DFT results

Task: estimate the GGA-PBEsol result for AgAl<sub>5</sub>Ni<sub>2</sub> (P2).
Answer: near-Fermi-level density of states (DOS, window half-width ≈ 0.2 eV) 0.330 states/eV per atom

Q: What does rVV10 give for C<sub>4</sub>H<sub>5</sub>N<sub>3</sub>O<sub>2</sub> (P1)?
A: The mean atomic volume is 9.3 Å^3/atom.
Measurements on it find a volume of 9.69 Å³/atom (105 K, diffraction).

Task: estimate the DD-RSH-CAM result for Cs4BiAsO5 (#8) (using the Cs4BiSbO5 cell parameters).
Answer: calculated bandgap energy 4.90 eV

Task: estimate the Stillinger-Weber (force field) result for CdHg<sub>5</sub>S<sub>3</sub>Se<sub>3</sub> (P3m1).
Answer: arithmetic mean of the Voigt and Reuss shear moduli 23.31 GPa, polycrystalline Young's modulus (Hill) 61.85 GPa, c<sub>11</sub> 92.98 GPa, c<sub>12</sub> 45.42 GPa, c<sub>13</sub> 40.52 GPa and c<sub>33</sub> 95.93 GPa

Q: What does r²SCAN give for Se<sub>2</sub>Sn (Fd-3m)?
A: The D<sub>calc</sub> is 5.622 g cm⁻³, the average distance from each atom to its closest neighbor is 2.722 Å, the lattice parameter a is 10.94 Å and the Se-site bond length averaged over the 3 nearest neighbours is 2.722 Å.
As measured, Se2Sn (trigonal, P-3m1) has a density of 6.01 g/cm³.

Task: estimate the r²SCAN result for ordered Ta<sub>0.6</sub>Nb<sub>0.4</sub>C (Immm) (biaxially strained by +2.25% in the (010) plane).
Answer: lattice parameter a 3.229 Å, lattice parameter b 4.442 Å, lattice constant c 16.16 Å, D<sub>calc</sub> 11.30 g cm⁻³, average distance from each atom to its closest neighbor 2.221 Å and smallest first-neighbour distance of niobium 2.221 Å

Task: estimate the PET-MAD-S 1.6 (machine-learned potential) result for S<sub>4</sub>Sc<sub>2</sub>Sr (I422) (remark: without LO-TO splitting).
Answer: highest-frequency Γ mode without LO–TO splitting 399 cm^-1

Task: estimate the AM05 result for BCCoSc (Pmc2<sub>1</sub>) (remark: doubtful: it includes the strain energy of another functional's geometry).
Answer: total-energy difference E − E(ordered Pmm2) -35.96 meV/atom

Q: What does LDA give for PS<sub>2</sub> (C2/m)?
A: The calculated minimum direct band gap is 1.363 eV.

Q: What does r2SCAN+rVV10 give for Mn3Cr5Fe3Si5 (R3m) (remark: doubtful)?
A: The spin polarisation in the vicinity of the Fermi level is 36.72 % and the largest atomic spin magnetic moment is 2.983 μB.

Task: estimate the r²SCAN result for Bi<sub>2</sub>O<sub>2</sub>Se (Immm) (using the Bi<sub>2</sub>O<sub>2</sub>S cell parameters) (remark: doubtful: a control may not isolate what it is meant to, or may not be quite as described).
Answer: hole conductivity effective mass (directional harmonic mean) 0.731 m₀ and optical transition energy (median) 4.253 eV
In experiments on unstrained Bi2O2Se (I4/mmm), the hole mass is 2.41 m_e (single crystal, longitudinal, ARPES).

Task: estimate the r2SCAN+D3(BJ) result for Ag<sub>2</sub>F<sub>4</sub>Li (Fd-3m).
Answer: near-Fermi-level density of states (DOS, window half-width ≈ 0.4 eV) 1.411 states/eV per atom

Task: estimate the r2SCAN+rVV10 result for NbS<sub>3</sub>Se<sub>3</sub>Sn<sub>2</sub> (R3) (4 GPa).
Answer: R at 589 nm 32.11 %, n(589 nm) 3.092, extinction coefficient k at 589 nm 1.214, n(193 nm) 1.892 and extinction coefficient k at 193 nm 2.367

Q: What does PET-MAD-S 1.6 (machine-learned potential) give for B<sub>6</sub>Y (Pm-3m) (+2% uniaxial deformation along [111])?
A: The mean atomic volume is 9.7 Å^3/atom.

Task: estimate the HSE06+D3(BJ) result for Se<sub>2</sub>SnTe<sub>2</sub>Zr (P2/m).
Answer: near-Fermi-level density of states (DOS, window half-width ≈ 0.2 eV) 0.220 states/eV per atom

Task: estimate the LDA result for ordered Zr<sub>0.5</sub>Ti<sub>0.5</sub>Ag<sub>4</sub> (C2/m).
Answer: near-Fermi-level density of states (DOS, window half-width ≈ 0.2 eV) 0.500 states/eV per atom